PET-OMat-S (machine-learned potential) gives SnSiGe₂ [P31m, no. 157] an enthalpy of mixing ΔH_mix from the P3m1 end members SnGe₃ and SnSi₃ of 3.572 meV atom⁻¹.

vdW-DF2 predicts that Te_Se (next to 3 Ta) in TaMoSe₄ [P6̄m2, no. 187] (sublattice concentration 1/16) (remark: doubtful) has a density of states N(E) averaged over approximately EF ± 0.4 eV of 0.334 states/eV per atom.

DFT-PBE gives a (0001)-oriented surface of A-type Sc₂O₃ (thickness t = 11.1 Å) a computed Eg^dir of 3.962 eV. Experimentally, bulk Sc2O3 (Ia-3) has an optical gap of 5.65 eV (polycrystal, Tauc analysis of the UV absorption edge).

HSE06@PBE gives a (100)-oriented surface of Ga₂AlSb₃ [I4̄m2, no. 119] (thickness t = 4.4 Å) an ionization potential of 5.26 eV.

DFT (LDA) predicts that a (10-10) film of SnCu (about 11 Å thick, with Pt for the outermost Sn) has a density of states N(E) averaged over approximately EF ± 0.2 eV of 0.357 states/eV per atom.

DFT-PBEsol predicts that cubic perovskite CsPbBr₃ has a unit-cell edge length a of 5.871 Å, a calculated density of 4.758 g/cm^3, a mean distance to the closest neighbouring atom of 3.179 Å and an average distance d_avg from Br to the 2 nearest atoms of 2.935 Å. Experiment gives it a = 5.874 Å (cubic perovskite). Experiment gives CsPbBr3 (orthorhombic, Pnma) a density of 4.87 g/cm³ (300 K).

DFT-PBEsol gives Fe₇Co₅Ni₂ [Cmmm, no. 65] (remark: doubtful: it includes the strain energy of another functional's geometry) a formation energy from the elements of 0.01 eV atom⁻¹.

r2SCAN+rVV10 gives CdFeBr4 [C2/m] (remark: doubtful: it includes the strain energy of another functional's geometry) a formation energy from the elements of -1.06 eV atom⁻¹.